Simulation summary

According to DFT-PBE, SnZr2Sr3O9 [P4/mmm, No. 123] (at the lattice parameters of Sr3Ti2SnO9) has a hole mass (harmonic mean over directions) of 1.236 m_e. According to DFT-PBE, W2TeO9 [Cmmm] (-3.6% uniaxial strain along [100]) (remark: doubtful) has a mean electron mass of 0.26 m_e. At the PET-MAD-S 1.6 (machine-learned potential) level, AgWK2Br6 [Fm-3m, No. 225] (pressurized to 1 GPa) shows a volume of 30 Å³/atom. According to rev-vdW-DF2, ordered GeTe0.5Se0.5 [Pmc2_1, No. 26] has a longest distance from Te to its first shell of neighbours of 2.817 Å. At the SevenNet-0+D3(BJ) (machine-learned potential) level, ordered Sr0.5Ca0.5ZrO3 [Imm2, No. 44] (remark: without LO-TO splitting) shows a top optical phonon of 769 cm-1. At the DFT-PBEsol level, a nanosheet of ordered HfSeTe0.25S0.75 shows a calculated smallest direct gap of 0.342 eV. At the DFT-PBE level, CoFeF4 [Cmmm, No. 65] shows a largest spin moment on one atom of 3.468 μB. According to DFT-PBE, GeSiCSn [Pmm2, No. 25] has a density of states within about 0.2 eV of the Fermi level of 0.354 states/eV per atom and a mean Fermi velocity of 7.323 10⁵ m/s. According to HSEsol, GaInO3 [Cm, No. 8] (uniaxial strain ε = +1% along [010]) has a calculated smallest direct gap of 2.853 eV. In experiments on unstrained GaInO3 (β-Ga2O3 type, C2/m), the band gap is 3.3 eV (approximate). According to DFT-PBEsol, ordered Ba0.5Sr0.5Pt5 [P6/mmm, No. 191] has a density of states within about 0.4 eV of the Fermi level of 0.750 states/eV per atom. At the DFT-PBE level, ScZnInC2 [P-4m2] shows a lattice constant a of 3.815 Å, a lattice constant c of 5.363 Å, a density of 5.302 g/cm³ and a mean distance to the nearest neighbour of 2.269 Å. According to MACE-MPA-0+D3(BJ) (machine-learned potential), ferroelectric sodium nitrite (remark: without LO-TO splitting) has a top optical phonon of 1326 cm-1. In the lab, it shows a highest zone-centre phonon of 1327 cm⁻¹ (powder, Raman). According to MS2, NaLiGa2Te4 [P-421m] (remark: doubtful: it includes the strain energy of another functional's geometry) has an energy of formation of -0.5 eV/atom. At the SCAN level, CdMgAuSn [F-43m] shows a density of states within about 0.2 eV of the Fermi level of 0.442 states/eV per atom and a mean Fermi velocity of 10.44 10⁵ m/s. At the DFT-PBE level, Al3As2Sb [I-4m2, No. 119] (+1.5% strain along [001], no Poisson relaxation) shows a calculated band gap of 1.0 eV. At the DFT-PBEsol level, tetraindium triselenide [Pnnm, No. 58] (under biaxial strain of +2.4% in the (001) plane) shows a volume of 28 Å³/atom. According to GFN1-xTB (tight binding), copper(II) bromide [C2/m, No. 12] (under biaxial strain of -1.6% in the (001) plane) (remark: doubtful: it relaxed to a cell whose proportions differ from the given one's by over 8%) has a density of states within about 0.2 eV of the Fermi level of 1.098 states/eV per atom, a mean Fermi velocity of 1.824 10⁵ m/s, an energy relative to the unstrained cell of 3.177 meV/atom and a mean in-plane stress, positive in tension of -1.248 GPa. At the PET-OMat-S (machine-learned potential) level, AgInS2 [R3m] shows a volume of 23 Å³/atom. As measured, AgInS2 (R-3m) has a volume of 19.76 Å³/atom (diffraction). According to DFT-PBE, InAgPCl [P3m1, No. 156] has a lowest optical phonon at the zone centre (negative if imaginary) of 24.49 cm⁻¹. According to DFT-r2SCAN, silica [P3_121, No. 152] (under biaxial strain of +1.2% in the (0001) plane) has a lowest optical phonon at the zone centre (negative if imaginary) of 122.9 cm⁻¹, a mean electronic relative permittivity of 2.357, a long-wavelength refractive index (mean over directions) of 1.535 and a birefringence (extraordinary less ordinary index) of 0.005. Experiment gives unstrained SiO2 (quartz, P3121) a size of the birefringence of 0.009 (approximate value). Experiment gives unstrained SiO2 (α-quartz, P3121) an electronic permittivity of 2.4 and a refractive index of 1.5442 (at 589.2 nm). According to DFT-PBE, niobium arsenide [I4_1md, No. 109] has a shear modulus (Hill average) of 88.72 GPa, a Young's modulus (Hill average) of 225.1 GPa, an elastic constant C11 of 268.1 GPa, an elastic constant C12 of 139.4 GPa, an elastic constant C13 of 110.5 GPa and an elastic constant C33 of 218.2 GPa. At the DFT-PBE level, MoNbSSe3 [P3m1, No. 156] (uniaxial strain ε = +2% along [1-100]) shows a calculated band gap of 0.0 eV. At the AM05 level, AlNb [P-6m2, No. 187] shows a density of states within about 0.2 eV of the Fermi level of 0.677 states/eV per atom and a mean Fermi velocity of 4.855 10⁵ m/s. According to DFT (LDA), Zn2InGa3O8 [R-3m] has an energy of formation of -2.1 eV/atom.